DFT results

Formula & Space group & Case & Theory & Remark & Result & measured \\
\hline
orthorhombic CoCuF$_4$ & Cmmm, orthorhombic & 1/1 superlattice & LDA & doubtful: the run may have ended in a false, metastable or unconverged electronic or spin state & density of states within about 0.4 eV of the Fermi level 1.000 states/eV per atom; spin polarisation near the Fermi level -45.17 %; largest spin moment on one atom 2.664 μB & - \\
CaAu2Sn2 & C2/m & - & optB88-vdW & - & density of states within about 0.4 eV of the Fermi level 0.368 states/eV per atom & - \\
monoclinic Ti$_4$Zn$_2$ON & C2/m, monoclinic & 2/2 superlattice & PBEsol & - & density of states within about 0.4 eV of the Fermi level 0.597 states/eV per atom & - \\
cubic Fe$_3$Ge & Fm$\bar{3}$m, cubic & - & PBEsol & - & density of states within about 0.4 eV of the Fermi level 0.841 states/eV per atom; spin polarisation near the Fermi level -6.39 %; largest spin moment on one atom 2.592 μB & Fe3Ge (Pm-3m): ordered moment = 2.2 μB (for Fe, by magnetisation measurements) \\
ZrCu & Cmmm & - & LDA & - & density of states within about 0.4 eV of the Fermi level 0.960 states/eV per atom & - \\
hexagonal MnSe & P6$_3$/mmc, hexagonal & - & PBEsol & not the ground state & density of states within about 0.4 eV of the Fermi level 0.805 states/eV per atom; spin polarisation near the Fermi level -13.84 %; largest spin moment on one atom 3.600 μB & - \\
monoclinic TiSnS$_4$ & C2/m, monoclinic & - & rev-vdW-DF2 & - & density of states within about 0.4 eV of the Fermi level 0.256 states/eV per atom & - \\
cubic MnCo$_2$Ge & Fm$\bar{3}$m, cubic & - & LDA & - & density of states within about 0.4 eV of the Fermi level 0.500 states/eV per atom; spin polarisation near the Fermi level 26.21 %; largest spin moment on one atom 2.914 μB; magnetocrystalline anisotropy (positive for an easy axis) 0.000 meV/atom; magnetocrystalline anisotropy per volume (positive for an easy axis) 0.000 MJ/m³; orbital moment of the most magnetic element 0.018 μB & ordered moment = 3.25 μB (for Mn, XMCD) \\
Ba2Sr3Pt & Immm & - & r2SCAN & - & density of states within about 0.4 eV of the Fermi level 0.943 states/eV per atom & - \\
orthorhombic Hf$_2$Zr$_2$C$_3$S & Cmmm, orthorhombic & 1/1 superlattice & LDA & - & density of states within about 0.4 eV of the Fermi level 0.274 states/eV per atom & - \\
FeNi2W & P4/mmm & - & HSE12s & - & density of states within about 0.4 eV of the Fermi level 0.555 states/eV per atom & - \\
orthorhombic Zr$_2$Ti$_2$IrCu & Pmm2, orthorhombic & 2/2 superlattice & TM & - & density of states within about 0.4 eV of the Fermi level 0.831 states/eV per atom & - \\
tetragonal La$_2$CoNiCu$_2$Si$_4$ & P4mm, tetragonal & 1/1 superlattice & LAK & - & density of states within about 0.4 eV of the Fermi level 0.493 states/eV per atom & - \\
trigonal La$_2$AuZnSiGe & P3m1, trigonal & 2/2 superlattice & r2SCAN & - & density of states within about 0.4 eV of the Fermi level 0.597 states/eV per atom & - \\
trigonal TiGaRuIr & P3m1, trigonal & 3/3 superlattice & r2SCAN & - & density of states within about 0.4 eV of the Fermi level 0.347 states/eV per atom & - \\
orthorhombic Ru$_6$Al$_5$Ge & Cmmm, orthorhombic & - & v2-sregTM & - & density of states within about 0.4 eV of the Fermi level 0.677 states/eV per atom & - \\